| formula | symmetry | case | theory | result | measured |
|---|---|---|---|---|---|
| GaSrSi | P-6m2 | - | MS-B86bl | electronic density of states near the Fermi level (within about 0.4 eV) 0.348 states/eV per atom | - |
| Sr<sub>2</sub>SbSnP | P-1 | Sb-site Cd, substituted fraction x = 1/6 | r2SCAN+rVV10 | total magnetization of the cell 1 Bohr magnetons | - |
| K5HBr4 | I4/mmm | - | optB88-vdW | computed E<sub>g</sub>^dir 3.773 eV | - |
| Co3Pd2Ni3 | P3m1 | - | r2SCAN | electronic density of states near the Fermi level (within about 0.4 eV) 1.012 states/eV per atom; spin polarisation near the Fermi level -70.25 %; maximum local spin moment 2.082 Bohr magnetons | - |
| Ba2Mg4Te5S | C2 | - | r2SCAN | electron effective mass 0.40 m₀ | - |
| Au<sub>2</sub>CsP | Cmcm | (010) slab, 14.4 Å slab | PBEsol | E<sub>vac</sub> − E<sub>CBM</sub> 2.44 eV | - |
| Sc3Rh2Al | P4/mmm | (110) surface, 6.8 Å film | HISS | computed E<sub>g</sub> 0.00 eV | - |
| CoAgAl | I4mm | - | LDA | computed E<sub>g</sub> 0.00 eV | - |
| Mg<sub>3</sub>BN<sub>3</sub> (magnesium boron nitride) | P4/mmm | (110) slab, 10.9 Å slab | PBEsol | ionisation energy 3.75 eV | - |
| BiMgK | P4/nmm | - | HSE06@PBE | computed maximum gap around the Fermi energy 0.998 eV; computed energy separation between the highest filled and lowest empty states 0.998 eV | band gap = 0.02 eV (single crystal, 5.2 K, scanning tunnelling spectroscopy) |
| Al<sub>3</sub>Pt<sub>2</sub>La<sub>2</sub>Mg | Cm | (010) slab, 6.5 Å slab | PBEsol | work function φ 3.43 eV | - |
| Al<sub>2</sub>Ga<sub>2</sub>RhRu<sub>3</sub>Ta<sub>4</sub> | Imm2 | - | HISS | electronic density of states near the Fermi level (within about 0.4 eV) 0.337 states/eV per atom | - |